1. ordered Sn0.25Ge0.75O2 (C2/m, No. 12): r2SCAN calculated band gap 2.04 eV
2. sodium aluminum germanide (NaAlGe) (P4/nmm, No. 129), (100) face, 4.2 Å thick film: PBEsol (remark: doubtful: the gap is so narrow that the bands may be crossed or inverted) calculated band gap 0.09 eV
3. AlB3N4 (P-43m, No. 215): PBE0@PBE calculated band gap 5.63 eV
4. Y-Nb-V-Sn compound YNbV5Sn6 (Cmm2, No. 35): r2SCAN calculated band gap 0.00 eV
5. CuAu-ordered InGaSb2 (P-4m2): SCAN calculated band gap 0.00 eV [experimental value: Ga0.5In0.5Sb (alloy, F-43m): band gap 0.34 eV]
6. yttrium gallium aluminum nitride (YGaAlN3) (P21, No. 4): HSE06@PBE calculated band gap 3.73 eV
7. hafnia (HfO2) (P42/nmc, No. 137), (100) face, 3.6 Å thick film: PBEsol calculated band gap 3.87 eV [experimental value: bulk HfO2 (P21/c): band gap 5.9 eV]
8. (110)-oriented B2 cobalt aluminide surface, 12.0 Å thick film: r2SCAN calculated band gap 0.00 eV [experimental value: bulk CoAl (Pm-3m): band gap 0 eV (metallic, no gap)]
9. ordered CrI1.5Br1.5, nanosheet: HSE06 calculated band gap 2.31 eV
10. MgSnGe2O4 (Amm2, No. 38): PBE0 calculated band gap 2.81 eV
11. (11-20)-oriented ordered Hg0.25Mg0.75S0.75Se0.25 surface (P3m1, No. 156), 10.3 Å thick film: HSE03 calculated band gap 2.55 eV
12. hexagonal antiperovskite LiBa3N: r2SCAN calculated band gap 0.00 eV
13. Ta6C5Si, film, in (100) orientation,, ≈10-Å-thick layer, film plane {110} in the underlying cubic frame, outermost Ta exchanged for Nb: PBE calculated band gap 0.00 eV
14. Bi3Sb2AsSe3Te6, nanosheet: LDA calculated band gap 0.68 eV
15. In4AlGaPAs5 (Cm): HSE06 calculated band gap 0.97 eV
16. (010)-oriented ordered Sn0.5Si0.5O2 surface (Pc, No. 7), 5.3 Å thick film: HSE06@PBE calculated band gap 4.53 eV
17. beta-gallium(III) oxide: PBEsol calculated band gap 1.88 eV [experimental value: band gap 4.9 eV (bulk)]
18. magnesium copper titanium oxide (MgCu2TiO4) (C2/m, No. 12), (010) face, 6.1 Å thick film: PBE calculated band gap 1.53 eV
19. ordered MgZnSn0.5Si0.5O4 (Imm2, No. 44): r2SCAN calculated band gap 2.62 eV
20. titanium tungsten nitride (TiWN2) (Imm2, No. 44): PBE calculated band gap 0.00 eV
21. Ge4H, nanosheet, H → Br in the outermost H layer: revPBE+D3(BJ) calculated band gap 0.00 eV
22. ordered Ba0.5Sr1.5In2O5 (P1, No. 1): HSE06@PBE calculated band gap 2.19 eV
23. ordered Sc0.75Al0.25N (C2/m, No. 12): HSEsol calculated band gap 1.25 eV
24. (11-20)-oriented wurtzite magnesium telluride surface (P63mc, No. 186), 11.4 Å thick film: HSE06 calculated band gap 3.46 eV [experimental value: bulk MgTe (β, wurtzite, P63mc): band gap 3.49 eV (direct)]
25. ordered Ba0.5Sr0.5ZnOS (Amm2, No. 38): HSEsol calculated band gap 3.35 eV
26. hafnium platinum sulfide (HfPtS4) (C2/m, No. 12), nanosheet, 1L: HSE06@PBE calculated band gap 1.61 eV
27. Sn3V2O8 (C2), sheet, 3 layers: LDA+U calculated band gap 2.19 eV
28. (11-20)-oriented ordered Mg0.5Cd0.5S0.5Te0.5 surface (R3m, No. 160), 6.5 Å thick film: PBEsol calculated band gap 1.91 eV
29. TaSnS2Se2 (Pm), sheet, 2 layers: PBEsol calculated band gap 0.00 eV
30. calcium yttrium selenide (CaY2Se4) (P2/m, No. 10): PBEsol calculated band gap 0.99 eV
31. (001)-oriented HfNb2CN2 surface (Immm, No. 71), 18.8 Å thick film: PBEsol calculated band gap 0.00 eV
32. ordered Cd0.5Zn0.5Cl2 (P2/m, No. 10): PBE0@PBE calculated band gap 5.81 eV